Computed values

Task: estimate the DFT-HSE06 result for ZnCuBa2Ge2 (space group P-6m2, No. 187) (in the Ba2CuZnSn2 lattice).
Answer: density of electronic states g(E) within roughly 0.2 eV on either side of the Fermi level 0.385 states/eV per atom

Task: estimate the GFN1-xTB (tight binding) result for ordered Ge0.3Si0.7 (space group R3m, No. 160).
Answer: C13 45.29 GPa, C33 149.4 GPa, C44 37.15 GPa, ν_H 0.277, Vickers hardness predicted by an empirical model 6.355 GPa and isotropic aggregate V_P 6.702 km s⁻¹

Task: estimate the SOGGA11-X result for AlHg2AuS4 (space group I-42m, No. 121) (in the AgHg2AlS4 lattice) (remark: doubtful).
Answer: computed band-gap energy 2.73 eV

Task: estimate the r²SCAN+D3(BJ) result for 1T-HfSe2 (space group P-3m1).
Answer: highest zone-center phonon frequency of the computed cell 221.7 cm-1

Q: What does DFT-r2SCAN give for Sr5Se2S2Te (space group Cm)?
A: The mean atomic volume is 30.9 Å^3/atom.

Q: What does optPBE-vdW give for CuPdLa2Ge2 (space group P-6m2, No. 187)?
A: The computed band-gap energy is 0.00 eV.

Q: What does DFT (LDA) give for ZrMn2Co2Cu (space group Imm2) (remark: not the ground state; doubtful: it includes the strain energy of another functional's geometry)?
A: The alloy formation enthalpy from the F-43m parent compounds ZrCo4Cu and ZrMn4Cu is 2.823 meV atom⁻¹.

Task: estimate the DFT-HSE06 result for AuPd2La (space group P4/mmm, No. 123).
Answer: elastic Debye temperature θ_D 177.6 K

Q: What does DFT-HSE06 give for Ga2Ag2Y (space group I4/mmm, No. 139)?
A: The formation energy from the elements is -0.40 eV per atom.

Task: estimate the DFT (LDA) result for Ge2Se (space group P21/m, No. 11).
Answer: density of electronic states g(E) within roughly 0.4 eV on either side of the Fermi level 0.115 states/eV per atom

Q: What does MACE-MPA-0 (machine-learned potential) give for AuRuO3 (space group Pmmm, No. 47) (remark: doubtful: it relaxed to a cell whose proportions differ from the given one's by over 8%)?
A: The formation energy from the elements is -0.67 eV per atom.

When MoIr (Pmma) is measured, the volume is 14.64 Å³/atom (diffraction).
Q: What does DFT-PBEsol give for B19 MoIr (space group Pmma)?
A: The mean atomic volume is 14.5 Å^3/atom.

Task: estimate the DFT-r2SCAN result for Pt3CaSr2Si6 (space group C2/m, No. 12).
Answer: mean atomic volume 20.2 Å^3/atom

Task: estimate the r²SCAN+D3(BJ) result for InAlWO6 (space group P-31c).
Answer: ε(0) 21.4

Task: estimate the SevenNet-0 (machine-learned potential) result for SrGeNb2O8 (space group C2/m, No. 12).
Answer: frequency of the lowest Γ-point optical mode (negative values denote imaginary frequencies) 70.15 cm-1

Q: What does HSEsol give for NiWHf2 (space group P4/mmm, No. 123)?
A: The mean atomic volume is 16.8 Å^3/atom.

Task: estimate the PBEsol+D3 result for BSi2P (space group I-42d, No. 122) (under 6 GPa pressure) (remark: without LO-TO splitting).
Answer: highest Γ-point phonon frequency 827 cm-1

Task: estimate the DFT-PBEsol result for Au2SrSiSSe3 (space group P1, No. 1).
Answer: frequency of the lowest Γ-point optical mode (negative values denote imaginary frequencies) 25.91 cm-1

Q: What does DFT-HSE06 give for AuPtSr4 (space group P4/mmm, No. 123)?
A: The frequency of the lowest Γ-point optical mode (negative values denote imaginary frequencies) is 30.08 cm-1.

Q: What does DFT-r2SCAN give for ZnCu2SiSe2Te2 (space group Fmm2, No. 42)?
A: The lattice parameter along the a axis is 8.093 Å, the cell length b is 8.215 Å, the unit-cell edge length c is 11.46 Å, the crystallographic density D_x is 5.526 g/cm3 and the ⟨d_NN⟩ is 2.432 Å.

Q: What does r²SCAN50+SOC give for Li3CuCl4 (space group R3m)?
A: The computed band-gap energy is 7.13 eV.

Task: estimate the DFT-r2SCAN result for La2Y3LiS8 (space group P1).
Answer: crystallographic density D_x 4.373 g/cm3, ⟨d_NN⟩ 2.733 Å, lattice parameter along the a axis 7.250 Å, cell length b 7.352 Å, unit-cell edge length c 7.388 Å and average bond length from La to its 8 closest atoms 2.978 Å

Task: estimate the DFT-r2SCAN result for Hf3CN2 (space group I4/mmm).
Answer: bulk modulus 277 GPa

Task: estimate the DFT-r2SCAN result for W3VSi4 (space group Pmmm).
Answer: mean atomic volume 13.9 Å^3/atom